First-principles data

HSE06+D3(BJ) run on IrSeBr (Pmmn) finished: computed smallest direct gap = 0.741 eV
HSEsol run on CoOs4Hf5 (P4/mmm), biaxially strained by +1.5% in the (001) plane finished: density of states within about 0.2 eV of the Fermi level = 0.202 states/eV per atom
PBEsol run on GaZr6N (R-3) finished: volume = 19.2 Å³/atom
r2SCAN+D3(BJ) run on W3NbSSe7 (P3m1), at p = 1.5 GPa finished: volume = 19.9 Å³/atom
SevenNet-l3i5 (machine-learned potential) run on AlAu3Sr2Si4 (P-4m2) finished: lowest optical phonon at the zone centre (negative if imaginary) = 36.11 cm⁻¹
HSE06 run on CaNi2Sb2 (C2/m) (remark: doubtful: it includes the strain energy of another functional's geometry) finished: formation energy = -0.58 eV/atom
HSE06 run on RuTiBa4O8 (Cmmm), under uniaxial strain of -1.5% in the [010] direction, other dimensions fixed finished: computed band gap = 1.73 eV
r2SCAN run on HgPb3S4 (P-43m) (remark: doubtful: the cell is unstable against strain in DFT) finished: elastic constant C11 = 44.57 GPa, elastic constant C12 = 40.96 GPa, elastic constant C44 = -18.06 GPa
r2SCAN run on Ba2AgCd4Al3 (P-4m2), on the lattice of Ba2AgIn4Al3 finished: mean distance to the nearest neighbour = 2.989 Å, mean distance from the Cd site to its first shell of neighbours = 2.827 Å
r2SCAN+SOC run on Mn3Pt (Pm-3m), spins up-up-down finished: density of states within about 0.2 eV of the Fermi level = 0.595 states/eV per atom, largest spin moment on one atom = 3.544 μB, largest orbital moment on one atom, in size = 0.024 μB; vs experimental value: Mn3Pt (Pm-3m): ordered moment = 3 μB (for Mn, give or take 0.3, at 77 K, by neutron diffraction, on a powder)
GW (G₀W₀@r2SCAN) run on As4Te5 (P21/m) finished: computed smallest direct gap = 1.613 eV
PBEsol run on SnMgKRbTe4 (I222) finished: volume = 33.9 Å³/atom